First-principles data

[rVV10] Nb4Si3GeS4 [I-42m]: B0 = 127 GPa
[GGA-PBEsol] Zr2ScKO6 [Imm2]: CBM effective mass = 1.56 mₑ
[evGW0@r2SCAN] hexagonal GaTe: theoretical electronic band gap = 1.39 eV [lab value: GaTe (P63/mmc): smallest direct gap = 1.45 eV (film, optical transmission)]
[rSCAN] NbTi2C2Si [P63mc]: E_form = -0.88 eV atom⁻¹
[r2SCAN meta-GGA] Sr2ZnSeO6 [Fm-3m]: E_form = -2.00 eV atom⁻¹
[r2SCAN meta-GGA] ordered In0.5Ga0.5Sb0.75As0.25 [P3m1], biaxial ε∥ = +1.5%, (0001) plane: relative change in the (0001) interplanar spacing = -0.652 %
[rev-vdW-DF2] InTe [R3m], biaxial ε∥ = -3%, (0001) plane: lowest zone-center optical phonon frequency (negative if imaginary) = 32.07 cm-1
[HSE03] CdSiF6 [R-3] (remark: without LO-TO splitting): ω_max(Γ) = 707 cm-1
[HSE06+D3(BJ)] P2Se [P21/m]: average volume per atom = 19.5 Å³/atom
[r2SCAN meta-GGA] HgCu3Ti4 [I4/mmm]: average volume per atom = 15.1 Å³/atom
[HSE06 hybrid DFT] L10 PtNi [P4/mmm]: N(E) within ~0.2 eV of EF = 0.350 states/eV per atom, near-EF spin polarization = -36.82 %, largest single-site spin moment (m_max) = 1.325 μ_B [lab value: Ni0.5Pt0.5 (alloy, Fm-3m): ordered moment = 0.28 μB (for Ni, magnetic diffuse neutron scattering)]
[r2SCAN meta-GGA] VTi3 [Cmcm]: N(E) within ~0.2 eV of EF = 1.098 states/eV per atom
[AM05+U] ordered Cd0.25Zn0.75S0.5Te0.5 [Pm]: theoretical electronic band gap = 0.69 eV
[PET-OMAD-S (machine-learned potential)] Cd2MgS3 [I-4m2], +1.5% uniaxial deformation along [001]: average volume per atom = 24.0 Å³/atom
[HSE06 hybrid DFT] GaRhHf4 [P4/mmm]: N(E) within ~0.2 eV of EF = 0.402 states/eV per atom
[PBEsol+DMFT] AlPd2Zr2Sb [I-42d]: largest lasting magnetic moment of any d shell in the paramagnetic regime = 0.000 μ_B, max. d-shell μ_inst = 0.817 μ_B
[r2SCAN meta-GGA] Si2CGe [P-4m2], at 10 GPa: volumetric strain = -6.771 %
[PET-OMat-S (machine-learned potential)] B2Al2NAs3 [C2]: average volume per atom = 15.1 Å³/atom
[r2SCAN meta-GGA] KNO2 [Imm2]: E_form = -0.99 eV atom⁻¹ [lab value: KNO2 (rhombic): formation enthalpy = -88.39 kcal/mol, or -0.9582 eV/atom (298 K)]
[GGA-PBEsol] Ga3AgBa [I4mm]: B0 = 57 GPa
[GGA-PBEsol] ordered In0.2Al0.8N [R-3m] (remark: without LO-TO splitting): ω_max(Γ) = 786 cm-1
[HSE06 hybrid DFT] theta-Al2O3 [C2/m]: theoretical electronic band gap = 6.58 eV [lab value: band gap = 7.4 eV (θ)]
[PBEsol+SOC] ReNiPdSe6 [P312]: N(E) within ~0.2 eV of EF = 0.751 states/eV per atom
[PET-OMat-S (machine-learned potential)] Bi2CaO6 [P-31m]: B0 = 79 GPa
[BEEF-vdW] ordered Hg0.25Zn0.5Cd0.25S0.25Se0.75 [Cm], biaxial ε∥ = -1.5%, (001) plane: theoretical direct band gap = 0.274 eV
[HSE06 hybrid DFT] Sn3WS6Te2 [P3m1], lattice parameters set to WMo3S6Te2 values: theoretical electronic band gap = 0.00 eV
[r2SCAN meta-GGA] AgCu2 [P4/nmm], lattice parameters set to Cu2Sn values: c-axis resistivity scaling figure of merit (ρ0λ) = 9.361 10⁻¹⁶ Ω m²
[r2SCAN meta-GGA] stannite ZnCu2GeS4 [I-42m], biaxial ε∥ = -1%, (001) plane: lowest zone-center optical phonon frequency (negative if imaginary) = 82.72 cm-1
[r2SCAN meta-GGA] ordered AlP0.25As0.25Sb0.5 [P-4m2] (remark: without LO-TO splitting): ω_max(Γ) = 402 cm-1
[GGA-PBEsol] PdNa2O2 [R-3m]: N(E) within ~0.2 eV of EF = 0.544 states/eV per atom
[GGA-PBEsol] Ag2Zn2In2TeSe5 [P1]: theoretical electronic band gap = 0.00 eV
[r2SCAN meta-GGA] CuPd [R-3m]: average volume per atom = 13.4 Å³/atom [lab value: CuPd (Pm-3m): volume = 13.34 Å³/atom (diffraction)]